First-principles data

Zr2HfTaGe4 in Pmmm, -1% biaxial strain in the (010) plane by PET-OMAD-S (machine-learned potential) → ΔE vs. the undeformed cell 3.923 meV per atom, half-trace of the in-plane stress tensor (compression negative) -3.584 GPa
Li7TaO6 in R3 by PBEsol → volumetric mass density 4.220 g/cm^3, mean nearest-neighbor separation 1.917 Å, lattice constant a 5.523 Å, cell length c 14.55 Å, average distance from the Ta site to its 6 nearest neighbors 2.006 Å
hexagonal GaInO3 in P63/mmc, hexagonal, under biaxial strain of -0.8% in the (0001) plane by r²SCAN → atomic volume 11.4 Å³/atom; vs measured: unstrained GaInO3 (P63/mmc): volume 11.42 Å³/atom (diffraction)
PbCaSn2O6 in P4/mmm by MACE-MPA-0 (machine-learned potential) → formation energy from the elements -1.87 eV per atom
trigonal TaSi7C8 in P3m1, trigonal by PBE → volumetric mass density 4.480 g/cm^3, mean nearest-neighbor separation 1.912 Å, lattice constant a 3.122 Å, cell length c 20.80 Å, average distance from the Ta site to its 4 nearest neighbors 2.075 Å
Cs2LiSbI6 in Fm-3m, +1.5% biaxial strain in the (001) plane, other dimensions held by PBEsol → calculated smallest valence-to-conduction band gap at the same k-point 2.122 eV
erniggliite (Tl2As2SnS6) by GLLB-SC → calculated E_g 1.99 eV; vs measured: optical gap 1.68 eV (at an unstated temperature, by diffuse reflectance)
GaAs, under biaxial strain of -2% in the (001) plane by MACE-MPA-0 (machine-learned potential) → ΔE vs. the undeformed cell 5.347 meV per atom, half-trace of the in-plane stress tensor (compression negative) -1.839 GPa
Si by GFN1-xTB (tight binding) → atomic volume 22.0 Å³/atom; vs measured: volume 20.02 Å³/atom (298 K, diffraction)
A-type Sc2O3 by PBEsol → hole conductivity effective mass (directional harmonic mean) 0.789 m₀
pyrochlore Y2Ge2O7, +2.4% [111] uniaxial strain by PBE → hole conductivity effective mass (directional harmonic mean) 1.700 m₀, ΔE vs. the undeformed cell 4.846 meV per atom, stress along the uniaxial loading direction (positive for tension) 5.776 GPa
SrSn2Si2 in P-3m1, +1.5% uniaxial strain along [0001] by PBE (remark: doubtful) → electronic density of states near the Fermi level (within about 0.2 eV) 0.272 states/eV per atom